First-principles data

r2SCAN+U run on monoclinic Fe2O3 in C2/c, No. 15 finished: modulus of rigidity = 68 GPa, Young modulus = 180 GPa [experiment: Fe2O3 (R-3c): Young's modulus 228 GPa (298 K); Fe2O3 (hematite, R-3c): shear modulus 92.8 GPa (isotropic mean value for mineral)]
r2SCAN run on Cu2InAlSe2S2 in P1 finished: modulus of rigidity = 29 GPa, Young modulus = 77 GPa
r2SCAN run on rhombohedral Ir2O3 in R-3c, No. 167 finished: modulus of rigidity = 102.7 GPa, Young modulus = 273 GPa
PBEsol run on CaAl2F8 in P21/m finished: modulus of rigidity = 48 GPa, Young modulus = 109 GPa
r2SCAN run on trigonal SrBiRuO6 in P312, No. 149 finished: modulus of rigidity = 40 GPa, Young modulus = 106 GPa
r2SCAN+rVV10 run on monoclinic Mg2Cd3S5 in C2, No. 5 finished: modulus of rigidity = 18 GPa, Young modulus = 49 GPa
r2SCAN+rVV10 run on tetragonal Li2GaAlTe4 in I-4, No. 82 finished: modulus of rigidity = 14 GPa, Young modulus = 37 GPa
r2SCAN+rVV10 run on triclinic RhBi2 finished: modulus of rigidity = 20 GPa, Young modulus = 53 GPa
r2SCAN+rVV10 run on orthorhombic BaYCuTe3 in Cmcm, No. 63 finished: modulus of rigidity = 21 GPa, Young modulus = 55 GPa
r2SCAN run on Sc2NiGa in Fm-3m finished: modulus of rigidity = 44 GPa, Young modulus = 115 GPa
r2SCAN+U run on rhombohedral Cu3FeRh4O9 in R3m, No. 160 finished: modulus of rigidity = 50 GPa, Young modulus = 139 GPa
r2SCAN+rVV10 run on NaCl-type BaS finished: modulus of rigidity = 27 GPa, Young modulus = 67 GPa